With HSE06, we obtain for Ta5MoPt10 in Immm an average volume per atom of 15.7 Å³ per atom.

With PBEsol, we obtain for the HfWO4 (100) surface in I41md (thickness t = 10.2 Å) a specific surface energy of 1.10 J/m².

With EV93, we obtain for the TlMnCl3 (001) surface in Pnma (thickness t = 14.4 Å) a magnetization M of 1.00 μ_B/atom.

Calculations on Al substituting for Hg (next to 2 Se and 2 Te) in Cd3Hg2Se4Te in P1 (substitution level 1/6) with HSE06 yield a computed largest Eg near the Fermi energy of 0.754 eV and a computed energy gap between occupied and unoccupied states of 0.000 eV.

Calculations on the NaCd4P3 (11-20) surface in R-3m (thickness t = 4.3 Å) with TM (remark: doubtful: it includes the strain energy of another functional's geometry) yield a specific surface energy of 0.63 J/m².

With HISS, we obtain for the Mg3TiNi4 (110) surface in P4/mmm (thickness t = 8.4 Å) an average DOS within approximately ±0.2 eV of the Fermi level of 0.421 states/eV per atom.

Calculations on a neutral Ge vacancy in Ti5Ge2Sb in I4/mcm (32-atom cell, from the pure elements) with r²SCAN+D3(BJ)-ATM yield a formation enthalpy of 3.47 eV.

With HSE06, we obtain for the (110) surface of MgHgTe2 in I-42d (6.8 Å film) a computed Eg (direct) of 2.243 eV.

Calculations on a neutral native Lu interstitial in LuPt2Si2 in P4/nmm (30-site supercell) with HISS yield an average DOS within approximately ±0.4 eV of the Fermi level of 0.256 states/eV per atom.

With HSE06, we obtain for a (100) film of K2CaBr4 (about 12 Å thick (on the ordered crystal's own axes), with Cl for the outermost Br) a computed VBM–CBM gap of 5.33 eV.

Calculations on a neutral O vacancy (next to 3 In and 1 Zn) in Zn2In3AlO8 in R-3m (28-site supercell) with HISS yield a computed largest Eg near the Fermi energy of 2.224 eV and a computed energy gap between occupied and unoccupied states of 2.224 eV.

Calculations on Al2NP in Cm with HISS yield a computed Eg (direct) of 1.271 eV and an orientationally averaged effective hole mass (harmonic average) of 0.455 mₑ.

With HSE12s, we obtain for the CaCu2Al (11-20) surface in R3m (thickness t = 8.3 Å) a computed VBM–CBM gap of 0.00 eV.

Calculations on Mn substituting for Ta (next to 3 Nb and 5 W) in Ta3NbW8 in P3m1 (substitution level 1/12) with HSE06 yield a substitutional energy of 2.10 eV.

With TPSS, we obtain for the Cr2O3 (010) surface in Immm (thickness t = 7.7 Å) (remark: not the ground state) a magnetization M of 1.20 μ_B/atom.

Calculations on the Pb2RuBiO6 (001) surface in P21/c (thickness t = 12.5 Å) with r²SCAN (remark: not the ground state) yield a magnetization M of 0.30 μ_B/atom.

Calculations on In2S3 in Imm2 with HSE06 yield an average volume per atom of 27.3 Å³ per atom. Measurements on In2S3 (R-3c) find a volume of 21.83 Å³/atom (diffraction).

Calculations on the Ti4Fe (100) surface in I4/m (thickness t = 10.6 Å) with r²SCAN yield an E_vac − EF of 3.78 eV.

With r²SCAN, we obtain for FeHfF6 in Fm-3m an average DOS within approximately ±0.4 eV of the Fermi level of 0.514 states/eV per atom, a spin polarisation of the electronic states near the Fermi level of -100 % and a maximum spin magnetic moment on a single atom of 3.753 μ_B.

With HISS+SOC, we obtain for the Te (010) surface in P212121 (thickness t = 4.2 Å) a computed VBM–CBM gap of 1.08 eV. Experimentally, bulk Te (P3121) has a band gap of 0.33 eV (298 K).

Calculations on the RuCo2Ni2Al5 (110) surface in P4mm (thickness t = 8.2 Å) with PBEsol (remark: doubtful: the cells may be in different spin or electronic states, so their differences needn't come from the stated change) yield a spin polarisation of the electronic states near the Fermi level of 0.36 %.

With LDA, we obtain for the (100) surface of K2CdSnS4 in I-4 (18.1 Å film) an electron affinity of 4.18 eV.

With PBEsol, we obtain for the (110) surface of Ta3Mo2Fe in P4/mmm (6.7 Å film) an average nearest-neighbour interatomic distance of 2.637 Å, a slab thickness d between the centres of the outermost atoms of 4.456 Å and a shortest interatomic distance of 2.458 Å.

With HISS, we obtain for the NbCuAl (100) surface in I4mm (thickness t = 5.7 Å) a computed VBM–CBM gap of 0.00 eV.

With r²SCAN, we obtain for the alpha-TiPd (100) surface (thickness t = 6.8 Å) (remark: doubtful) a specific surface energy of 1.92 J/m².

Calculations on AgCuF6 in P312 with r²SCAN+D4 yield a maximum spin magnetic moment on a single atom of 1.060 μ_B.

Calculations on Hf2Nb2Zn in I4/mmm with PBEsol yield an elastic tensor component C33 of 176.4 GPa, an elastic tensor component C44 of 60.33 GPa, a ν (Hill average) of 0.328, a longitudinal sound speed in the polycrystalline material of 4.326 km/s, an isotropic aggregate VS of 2.187 km/s and a θD from the mean sound velocity of 277.5 K.

With r²SCAN, we obtain for Na substituting for Cu (site 2 of 2) in famatinite-type Cu3AsSe4 (substitution level 1/15) a lattice constant a of 5.584 Å, a cell length c of 11.22 Å, a mean dopant–neighbour distance over the 4 closest atoms of 2.707 Å and a relative change in volume per atom of 2.123 %.

With r²SCAN, we obtain for the (11-20) surface of Ti4AuC2Sb in P-6m2 (4.7 Å film) a specific surface energy of 1.91 J/m².

With LAK, we obtain for the Tl3SeF (100) surface in P21/m (thickness t = 15.2 Å) a computed Eg (direct) of 1.531 eV.

Calculations on As substituting for Se in Be4SeTe3 in P-4m2 (substitution level 1/8) with SevenNet-0 (machine-learned potential) yield a substitutional energy of 1.29 eV.

With r²SCAN, we obtain for the Pd2Te2SeS (100) surface in P21 (thickness t = 6.1 Å) an ionisation energy of 5.10 eV.